DFT results

With r²SCAN, we obtain for BeLi₂Cl₄ in No. 62 a cell volume per atom of 18.8 A^3/atom.
With r²SCAN, we obtain for YN in No. 194 a cell volume per atom of 17.1 A^3/atom. Experimentally, YN (Fm-3m) has a volume of 14.50 Å³/atom (diffraction).
Calculations on WCrYO₆ in No. 33 with r2SCAN+U yield a cell volume per atom of 11.5 A^3/atom.
With r2SCAN+rVV10, we obtain for VAgRb₂Se₄ in No. 70 a cell volume per atom of 30.1 A^3/atom. As measured, it has a volume of 30.71 Å³/atom (diffraction).
Calculations on Ba4BiAsO in I4mm with r2SCAN+rVV10 yield a cell volume per atom of 35.1 A^3/atom.
Calculations on W₂GaLiO₈ in No. 13 with r²SCAN yield a cell volume per atom of 10.7 A^3/atom.
Calculations on Sr₃PBr₃ in No. 214 with r2SCAN+rVV10 yield a cell volume per atom of 33.9 A^3/atom.
Calculations on Na₂TeO₄ in No. 60 with r²SCAN yield a cell volume per atom of 13.0 A^3/atom. Measurements on it find a volume of 13.22 Å³/atom (diffraction).